DFT-LDA predicts that ScLa₂AlO₆ in No. 148 has a volume of 11.6 A^3/atom.

MACE-MPA-0 (machine-learned potential) predicts that MgZnSnGeO₆ in No. 146 has a volume of 11.0 A^3/atom.

GGA-PBEsol predicts that CdZnO2 in R3m has a volume of 14.0 A^3/atom.

PET-OMat-S (machine-learned potential) gives layered hexagonal AlN in P63/mmc a volume of 9.9 A^3/atom. Measurements on AlN (P63mc) find a volume of 10.43 Å³/atom (diffraction).

GGA-PBE predicts that TaV₃Nb₂N₆ in No. 174 has a volume of 10.7 A^3/atom.

SevenNet-l3i5 (machine-learned potential) gives SnHf₃O₈ in No. 12 a volume of 12.7 A^3/atom.

PET-OMat-S (machine-learned potential) predicts that PtSeTe in P3m1 has a volume of 23.6 A^3/atom.

GGA-PBE gives HfGeZrTiO₈ in No. 3 a volume of 12.8 A^3/atom.